DFT results

[PBEsol] Ruddlesden-Popper Sr2TiO4 (I4/mmm): volume = 13.4 Å³ per atom; vs observed: volume = 13.58 Å³/atom (diffraction)
[PBEsol] monoclinic Y₄Ni₄Ga (No. 12): formation energy = -0.50 eV per atom
[PBEsol] monoclinic Gd₃SbO₃ (No. 12), under 10 GPa (remark: not the ground state): magnetic moment = 3.00 μB per atom
[r²SCAN+D3(BJ)] triclinic C₄Br₄S₃ (No. 2), lattice fixed to that of C₄Cl₄S₃: lowest optical phonon at the zone centre (negative if imaginary) = 34.28 cm⁻¹
[PET-OMat-S (machine-learned potential)] Pb3SnHg2Te6 (P3m1): volume = 32.8 Å³ per atom
[PBEsol] monoclinic Ni₄Sn₃In (No. 8): mean distance from the In site to its 6 nearest neighbours = 2.622 Å
[HSE06] Pb5SSe4 (C2/m): theoretical smallest direct gap = 0.812 eV
[r2SCAN] monoclinic Ta₂Mo₄C₃ (No. 8): density of states within about 0.2 eV of the Fermi level = 0.412 states/eV per atom, energy relative to the C2/m order with 50% unlike pairs = -4.357 meV/atom
[MGGAC] monoclinic ordered HfV₃Si₀.₅Ge₁.₅ (No. 5): density of states within about 0.4 eV of the Fermi level = 0.790 states/eV per atom
[SCAN+rVV10] Cr6FeCo5 (Immm): density of states within about 0.4 eV of the Fermi level = 0.824 states/eV per atom, spin polarisation near the Fermi level = 74.85 %, largest spin moment on one atom = 1.738 μB
[LDA (VWN)] tetragonal BaMg₂LaCu (No. 123): density of states within about 0.2 eV of the Fermi level = 1.059 states/eV per atom
[PBEsol] tetragonal Pb₃CGe₂ (No. 115): formation energy = 0.80 eV per atom
[LDA] monoclinic As₂Se₃ (No. 12), under 4.5 GPa: electron effective mass = 0.20 electron masses; vs observed: As2Se3 (phase not stated) at ambient pressure: electron mass = 0.36 m_e
[PBEsol] Ni3Co (P63/mmc), -2.4% biaxial strain in the (0001) plane: density of states within about 0.2 eV of the Fermi level = 1.427 states/eV per atom, spin polarisation near the Fermi level = -79.16 %, largest spin moment on one atom = 1.703 μB, energy relative to the unstrained cell = 19.02 meV/atom, mean in-plane stress, positive in tension = -13.08 GPa; vs observed: unstrained Ni3Co (alloy, Fm-3m): ordered moment = 1.9 μB (for Co, neutron diffuse scattering)
[PBEsol+D3(BJ)] orthorhombic Zn₅CdGeO₈ (No. 71): theoretical band gap = 0.78 eV
[HSE06] monoclinic HgSb₂SeSCl₂ (No. 8), (100)-plane biaxial strain: +2%: longest distance from Hg to its first shell of neighbours = 4.001 Å
[mBEEF] tetragonal LaMn₂GeSi (No. 107), magnetic moments reversed on every other (001) plane: magnetic moment = 0.00 μB per atom
[HSE06+D3(BJ)] trigonal W₂TaS₄Te₂ (No. 156): theoretical band gap = 0.00 eV
[PBEsol+DMFT] cubic Cr₃Al (No. 223): largest lasting moment of a d shell in the paramagnet = 0.177 μB, largest instantaneous moment of a d shell = 1.981 μB, mass enhancement of the quasiparticles = 1.278
[r2SCAN] Ba4BiTe2I (I4/mmm) (remark: doubtful): electron effective mass = 0.35 electron masses
[r²SCAN+D3(BJ)] C18H8N4Te2 (C2/m), -1% biaxial strain in the (001) plane: volume = 10.7 Å³ per atom
[r2SCAN] orthorhombic ZrTi₅AlP₂ (No. 38): density of states within about 0.2 eV of the Fermi level = 0.426 states/eV per atom
[RPA@r²SCAN] tetragonal HfZn (No. 129) (remark: doubtful: it includes the strain energy of another functional's geometry): formation energy = -0.13 eV per atom
[r2SCAN] rhombohedral Mo₂Co₃Ag₂ (No. 160): magnetic moment = 0.73 μB per atom